Calculated properties

r2SCAN+rVV10 predicts that W2Mo3Te6Cl6 (space group P1) has an energy of formation of -0.64 eV/atom.
DFT-HSE06 predicts that Ag2K2GeS4 (space group Fddd, No. 70) has a calculated least direct gap of 2.80 eV.
r2SCAN+D4 gives C2N2S2 (space group P21212, No. 18) an energy of formation of 0.56 eV/atom.
r2SCAN+U gives FeZrBr6 (space group C2/c) (remark: the magnetic order is undecided) a largest atomic moment of 3.63 μB, a magnetisation of 0.00 T and a lead of parallel spins over the best other order of 0.0 meV per magnetic atom.
r2SCAN+rVV10 predicts that InRh2I7 (indium rhodium iodide) (space group Fdd2, No. 43) has a calculated band gap of 0.24 eV.
DFT-PBE predicts that D019 Co3V has a net moment of 0.00 μB/atom.
DFT-HSE06 predicts that KMnO2 (potassium manganese oxide) (space group P21/m, No. 11) has a calculated least direct gap of 4.07 eV and a density of 3.67 g/cm³.
r2SCANh gives AgTaO3 (silver tantalum oxide) (space group R-3c, No. 167) a volume of 12.0 Å³/atom. When AgTaO3 (R3c) is measured, the volume is 12.10 Å³/atom (diffraction).
DFT-r2SCAN gives Li2ZnO2 (lithium zinc oxide) (space group P-3m1, No. 164) a shear modulus of 46 GPa and a Young's modulus of 123 GPa.
r2SCAN+rVV10 predicts that 2H-WSeS has an energy of formation of -0.76 eV/atom.
DFT-PBE predicts that NaMg2MnO4 (sodium magnesium manganese oxide) (space group P4/mbm, No. 127) has a volume of 10.2 Å³/atom.
DFT-r2SCAN gives KSrRuO4 (potassium strontium ruthenium oxide) (space group Cmcm, No. 63) a density of 5.01 g/cm³ and a cohesive energy of 4.81 eV/atom.
r2SCAN+D4 predicts that Bi2HgBr4 (bismuth mercury bromide) (space group C2/m, No. 12) has a density of 6.68 g/cm³.
DFT-HSE06 predicts that TaBaCN (space group P4/nmm, No. 129) has a volume of 17.3 Å³/atom.
DFT-r2SCAN gives EuNi2Si2 (europium nickel silicide) (space group I4/mmm, No. 139) a density of 6.95 g/cm³, a cohesive energy of 4.85 eV/atom and a states at Fermi level of 0.87 per eV per atom.
DFT-r2SCAN gives VCo2Pt2 (space group R-3m) a calculated band gap of 0.00 eV.
DFT-r2SCAN gives intermetallic GdGaAl (space group Imm2, No. 44) a bulk modulus of 78 GPa.
DFT-r2SCAN gives PdSr2Ge2O7 (space group C2/c, No. 15) an energy of formation of -2.16 eV/atom.
r2SCAN+rVV10 gives K3Ta3O12B2 (space group P-62m, No. 189) an energy of formation of -2.90 eV/atom.
r2SCANh gives LiScTiO4 (lithium scandium titanium oxide) (space group Cm, No. 8) a volume of 10.8 Å³/atom.
DFT-HSE06 gives NaCdBr3 (sodium cadmium bromide) (space group R-3, No. 148) a calculated band gap of 4.20 eV.
r2SCAN+rVV10 predicts that CsHgPO4Xe (space group C2, No. 5) has an energy of formation of -1.61 eV/atom.
DFT-r2SCAN predicts that ThCoRuB2 (thorium cobalt ruthenium boride) (space group C2/c, No. 15) has a density of 10.04 g/cm³, a cohesive energy of 6.40 eV/atom and a states at Fermi level of 0.44 per eV per atom.
DFT-r2SCAN gives intermetallic Pt2ZnAl (space group Fm-3m, No. 225) a net moment of 0.00 μB/atom.
DFT-r2SCAN predicts that LiBeN (space group P21/c) has a shear modulus of 82 GPa and a Young's modulus of 197 GPa.
r2SCAN+rVV10 gives Ba(OH)2·H2O (space group Pm, No. 6) a calculated least direct gap of 4.78 eV.
DFT-PBE gives LuAlB2O6 (space group C2/c) a volume of 8.7 Å³/atom.
r2SCAN+U gives AgCrF7 (silver chromium fluoride) (space group Imma, No. 74) a largest atomic moment of 0.91 μB, a magnetisation of 0.00 T and a lead of parallel spins over the best other order of -32 meV per magnetic atom.
r2SCAN+rVV10 gives Li4TiS4 (lithium titanium sulfide) (space group Cmcm, No. 63) a density of 1.98 g/cm³, an energy above competing phases of 65 meV/atom and a cohesive energy of 4.12 eV/atom.
DFT-r2SCAN predicts that Sm2Mo2C3 (samarium molybdenum carbide) (space group C2/m, No. 12) has an energy of formation of -0.35 eV/atom.
r2SCAN+U gives Cu3UO6 (copper uranium oxide) (space group R-3, No. 148) a volume of 12.0 Å³/atom.
DFT-r2SCAN predicts that intermetallic Sc2MgAu4Al2 (space group Amm2, No. 38) (non-spin-polarized) has a volume of 18.3 Å³/atom.